First-principles data

Crystal & Space group & Case & Method & Remark & Cell volume per atom [Å³ per atom] & experiment \\
\hline
Al$_2$InO$_8$ScSn$_2$ & No. 6 & under 3 GPa & PET-OMat-S (machine-learned potential) & - & 12.5 & - \\
AgAu$_3$Cu$_2$Sn$_2$ & No. 6 & biaxial ε$_∥$ = -3%, (001) plane & PBE & - & 18.5 & - \\
HfSe$_4$Sn & No. 164 & under 6 GPa & rev-vdW-DF2 & - & 23.1 & - \\
In5AlSbPAs4 & Pm & - & PBE & - & 29.0 & - \\
L10 FeNi & - & biaxial ε$_∥$ = -1.2%, (001) plane & MACE-MPA-0 (machine-learned potential) & - & 11.2 & unstrained FeNi (P4/mmm): volume = 11.49 Å³/atom (diffraction) \\
BiO$_6$Sr$_2$Ta & No. 25 & under 4 GPa & PBEsol & - & 15.7 & - \\
AsIW & No. 187 & under 3 GPa & PBE+D3(BJ) & - & 20.0 & - \\
ordered In$_{0.5}$Al$_{0.5}$N & No. 187 & - & PBE & - & 13.0 & - \\
Sn3Pb3Si2 & P3m1 & - & PET-OMAD-S (machine-learned potential) & - & 32.9 & - \\
Fe2Pt3Mn3 & P4mm & - & PBEsol & doubtful & 12.6 & - \\
ordered Si$_{0.5}$Sn$_{0.5}$ & No. 25 & - & PET-OMAD-S (machine-learned potential) & - & 26.7 & - \\
FePtNi & P3m1 & -1.5% biaxial strain in the (0001) plane & MACE-MPA-0 (machine-learned potential) & - & 13.0 & - \\
AlInO$_6$Zn$_3$ & No. 160 & -1.2% [1$\bar{1}$00] uniaxial strain & r2SCAN & - & 11.4 & - \\
Cd$_6$S$_3$Se$_2$Te & No. 156 & biaxial ε$_∥$ = +1.5%, (0001) plane & Stillinger-Weber (force field) & - & 27.7 & - \\
ordered SnSe$_{0.5}$Te$_{0.5}$ & No. 8 & - & MACE-MPA-0 (machine-learned potential) & - & 30.5 & - \\
PbCd4Te5 & C2/m & - & PBEsol & - & 28.1 & - \\